Calculated properties

With DFT-r2SCAN, we obtain for the (0 1 0) surface of HfGe₁₁N₁₆ (No. 6) an ionization potential of 5.15 eV. Calculations on the (101) surface of TlZnPO4 (P21) with DFT-r2SCAN yield an ionization potential of 6.22 eV. Calculations on the (1 1 0) surface of AgMg₂InSe₄ (No. 31) with r2SCAN+rVV10 yield an ionization potential of 6.00 eV. With DFT-r2SCAN, we obtain for the (11-1) surface of AgBi3S5 (C2/m) an ionization potential of 5.13 eV. Calculations on the (0 1 0) surface of K₂ZnTe₂ (No. 72) with r2SCAN+rVV10 yield an ionization potential of 4.10 eV. With DFT-r2SCAN, we obtain for the (112̄0) surface of Mg₈ZnN₆ (No. 193) an ionization potential of 3.35 eV. With r2SCAN+rVV10, we obtain for the (101̄1) surface of SrMg₂Sb₂ (No. 164) an ionization potential of 4.02 eV. With r2SCAN+rVV10, we obtain for the (1 1 0) surface of cubic BAs an ionization potential of 5.30 eV. Calculations on the (0 0 1) surface of Cs₃SbI (No. 12) with r2SCAN+rVV10 yield an ionization potential of 2.18 eV. With DFT-r2SCAN, we obtain for the (1 2 0) surface of SrMg₂Ga₂N₄ (No. 83) an ionization potential of 3.02 eV. With DFT-r2SCAN, we obtain for the (010) surface of Al2S3 (Cc) an ionization potential of 6.38 eV. With DFT-r2SCAN, we obtain for the (0 2 1) surface of Nb₂O₅ (No. 63) an ionization potential of 8.40 eV. In the lab, Nb2O5 (phase not stated) shows an ionisation energy of 7.79 eV. With DFT-r2SCAN, we obtain for the (3 1 0) surface of Bi₂(SeO₃)₂(SeO₄) (No. 15) an ionization potential of 6.77 eV. Calculations on the (0001) surface of Ba₃NiO₄ (No. 167) with r2SCAN+rVV10 yield an ionization potential of 2.94 eV. With DFT-r2SCAN, we obtain for the (1 1 1) surface of BaScF₅ (No. 15) an ionization potential of 8.59 eV. Calculations on the (1 0 0) surface of Lu₂MnS₄ (No. 227) with DFT-r2SCAN yield an ionization potential of 5.78 eV. Calculations on the (112̄0) surface of CaYAlO₄ (No. 160) with DFT-r2SCAN yield an ionization potential of 4.98 eV. With DFT-r2SCAN, we obtain for the (110) surface of Tl2CdGeTe4 (I-42m) an ionization potential of 4.60 eV. With DFT-r2SCAN, we obtain for the (0001) surface of Ba6SnNb4O18 (R-3m) an ionization potential of 5.10 eV. With DFT-r2SCAN, we obtain for the (110) surface of chalcopyrite CdGeP2 (I-42d) an ionization potential of 5.59 eV. Calculations on the (0 1 0) surface of π-GdBO₃ (No. 15) with DFT-r2SCAN yield an ionization potential of 6.24 eV. With r2SCAN+rVV10, we obtain for the (111) surface of Tl2Pb2Te3 (C2/c) an ionization potential of 4.46 eV. With DFT-r2SCAN, we obtain for the (1 0 2) surface of ordered Hf₀.₅Ti₀.₅O₂ (No. 18) an ionization potential of 7.83 eV. With DFT-r2SCAN, we obtain for the (001) surface of Sr3Ge2O7 (I4/mmm) an ionization potential of 3.79 eV. With DFT-r2SCAN, we obtain for the (101̄0) surface of wurtzite ZnO (No. 186) an ionization potential of 5.87 eV. In experiments on it, the ionisation energy is 8 eV ((10-10) face). With r2SCAN+rVV10, we obtain for the (101) surface of paraelectric SbSI (Pnma) an ionization potential of 6.16 eV. With r2SCAN+rVV10, we obtain for the (0001) surface of TlHoTe₂ (No. 166) (remark: 4f levels left out) an ionization potential of 3.83 eV. Calculations on the (0 0 1) surface of MnCrSeO₆ (No. 18) with r2SCAN+U+rVV10 yield an ionization potential of 7.51 eV. With DFT-r2SCAN, we obtain for the (110) surface of MgAl2O4 (P4122) an ionization potential of 6.44 eV. Calculations on the (10-11) surface of AgAsS2 (R-3) with r2SCAN+rVV10 yield an ionization potential of 5.28 eV. Calculations on the (1 1 1) surface of CaC₂-III with r2SCAN+rVV10 yield an ionization potential of 5.40 eV. With DFT-r2SCAN, we obtain for the (1 1 0) surface of ZnIn₂SnN₄ (No. 31) an ionization potential of 5.50 eV.